Simulation summary

ZnCd₅Se₃Te₃ (P3m1, #156) was studied in DFT (PBEsol), where its volume equals 30.1 Å³ per atom. InAl5P2As4 (P3m1) (-1% biaxial strain in the (0001) plane) was studied in hybrid DFT (HSE06), where its volume equals 22.5 Å³ per atom. Mo4Co3Cu3 (P3m1) was studied in DFT (r2SCAN), where its volume equals 13.4 Å³ per atom. Cu2NbVO6 (R3) was studied in SevenNet-l3i5+D3(BJ) (machine-learned potential), where its volume equals 10.7 Å³ per atom. Ti3Mo5 (P4/mmm) was studied in EAM (force field), where its volume equals 16.2 Å³ per atom. Within DFT (r2SCAN), TiWCo6 (Fm-3m) is found to have a volume of 11.2 Å³ per atom. SnPb₃S₄ (C2/c, #15) (-0.5% uniaxial strain along [001]) was studied in PET-OMat-S (machine-learned potential), where its volume equals 26.5 Å³ per atom. Within PET-OMat-S (machine-learned potential), HgIn₄Te₃ (Fmmm, #69) is found to have a volume of 31.2 Å³ per atom. Within hybrid DFT (HSE06), HfZr2VN4 (C2) (spins ferromagnetic) is found to have a volume of 11.3 Å³ per atom. Within DFT (PBEsol), ZrSeTe (I2₁2₁2₁, #24) is found to have a volume of 33.8 Å³ per atom. Cd2HgZnS4 (Pm) was studied in Stillinger-Weber (force field), where its volume equals 23.6 Å³ per atom. Within DFT (r2SCAN), CdMgSeTe (R3m, #160) (-1% biaxial strain in the (10-10) plane) is found to have a volume of 30.4 Å³ per atom. MnCo₂ (I4/mcm, #140) was studied in DFT (PBEsol), where its volume equals 10.8 Å³ per atom. SrMgAl4 (P6/mmm) was studied in DFT (PBEsol), where its volume equals 21.9 Å³ per atom. Within hybrid DFT (HSE06), Ti2Nb3Ni5 (P4/mmm) is found to have a volume of 13.7 Å³ per atom. Within DFT (r2SCAN), Hf3ZrC2 (C2/m) is found to have a volume of 16.5 Å³ per atom. Within DFT (PBEsol), ZnIrCa₂O₆ (C2/m, #12) is found to have a volume of 11.6 Å³ per atom. When unstrained CV2 (Pbcn) is measured, the volume is 10.99 Å³/atom (diffraction). Within GFN1-xTB (tight binding), CV₂ (P3̄m1, #164) (+2.4% uniaxial strain along [0001]) is found to have a volume of 10.9 Å³ per atom. monoclinic fergusonite lutetium niobate (-1% uniaxial strain along [010]) was studied in hybrid DFT (HSE06), where its volume equals 11.8 Å³ per atom. In experiments on HgTe (F-43m), the volume is 33.70 Å³/atom (diffraction). Within DFT (PBEsol), HgTe (P3221) is found to have a volume of 30.0 Å³ per atom. Nb2Co3Ge (P63/mmc) was studied in DFT (PBEsol), where its volume equals 12.8 Å³ per atom. V₃CuO₈ (C2/m, #12) (-0.5% biaxial strain in the (010) plane) was studied in DFT (PBEsol) (remark: doubtful), where its volume equals 12.4 Å³ per atom. Ge₅Si₁₀C (P3m1, #156) (-1% biaxial strain in the (0001) plane) was studied in DFT (PBEsol), where its volume equals 19.4 Å³ per atom. Within DFT (r2SCAN), Ti₅CuNi₂ (Imm2, #44) is found to have a volume of 14.3 Å³ per atom.